Q: What does revPBE give for ordered ZnSe<sub>0.2</sub>Te<sub>0.8</sub> (C2/m)?
A: The D(E) averaged from about 0.2 eV below to about 0.2 eV above E<sub>F</sub> is 0.315 states/eV per atom.

Task: estimate the GGA-PBE result for InN (indium nitride) (F-43m).
Answer: atomic volume 16.4 Å^3/atom
Measurements on InN (P63mc) find a volume of 15.39 Å³/atom (diffraction).

Q: What does HSE06@PBE give for MgF<sub>2</sub> (magnesium fluoride) (P-3m1)?
A: The theoretical energy gap is 9.00 eV.
Measurements on MgF2 (P42/mnm) find an optical gap of 11.8 eV (single crystal).

Q: What does GGA-PBEsol give for NiAs-type titanium monosulfide (+3% strain applied along the [11-20] axis)?
A: The strain energy per atom is 5.695 meV per atom and the σ (uniaxial, tension positive) is 4.744 GPa.